Simulation summary

La2ScAlO6 in R-3 was studied in PBE0, where its calculated energy band gap equals 6.91 eV.

monoclinic In3GaP2As2 in Cm, monoclinic (+0.8% biaxial strain parallel to (010)) was studied in WC, where its calculated energy band gap equals 0.00 eV.

smithsonite (ZnCO3) in R-3c (at 5 GPa) was studied in HSE06@PBE, where its calculated energy band gap equals 5.95 eV.

Within rVV10, rhombohedral PbSiBi2 in R3m, rhombohedral (under 2 GPa) is found to have a calculated energy band gap of 0.00 eV.

TiS in P63/mmc was studied in HSE, where its calculated energy band gap equals 0.00 eV.

Within r²SCAN, sulvanite-type Cu3TaSe4 (uniaxial strain ∥ [111]: +1.6%) is found to have a calculated energy band gap of 1.77 eV. When unstrained Cu3TaSe4 (P-43m) is measured, the band gap is 2.43 eV (powder, optical absorption).

Within HSEsol, orthorhombic SnHfSi2O8 in Cmmm, orthorhombic (in the unit cell of SnGeSi2O8) is found to have a calculated energy band gap of 5.13 eV.

Within rSCAN, monoclinic Zr2TiSnS8 in P2/m, monoclinic (uniaxial strain ∥ [100]: +1.5%) is found to have a calculated energy band gap of 0.00 eV.

Within PBE0@PBE, orthorhombic Sr2WO5 in Pnma, orthorhombic is found to have a calculated energy band gap of 5.25 eV. When Sr2WO5 (Pna21) is measured, the band gap is 4.0 eV (powder, UV-vis diffuse reflectance).

trigonal YSc2N3 in P-3m1, trigonal (uniaxial strain ∥ [0001]: -1%) was studied in r²SCAN, where its calculated energy band gap equals 0.30 eV.

Within GW (G₀W₀@PBEsol), ScGa2AlO6 in R3 is found to have a calculated energy band gap of 5.67 eV.

Within GGA-PBE, tetragonal Sr2PbTi3O9 in P4/mmm, tetragonal (under 4 GPa) is found to have a calculated energy band gap of 1.87 eV.

monoclinic TiTaAl2 in C2/m, monoclinic (uniaxial strain ∥ [010]: +1.5%) was studied in r2SCAN+SOC, where its calculated energy band gap equals 0.00 eV.

Within PBE0@PBE, rhombohedral Cs6OCl4 in R-3c, rhombohedral (uniaxial strain ∥ [11-20]: -1.6%) is found to have a calculated energy band gap of 4.48 eV.

orthorhombic SbGaS2Te in Imm2, orthorhombic was studied in r2SCAN+rVV10 (remark: doubtful: the gap is so narrow that the bands may be crossed or inverted), where its calculated energy band gap equals 0.13 eV.

cubic KI in Fm-3m, cubic (under 4.5 GPa) was studied in GW (G₀W₀@LDA), where its calculated energy band gap equals 6.44 eV. In experiments on KI (Fm-3m) at ambient pressure, the band gap is 6.34 eV.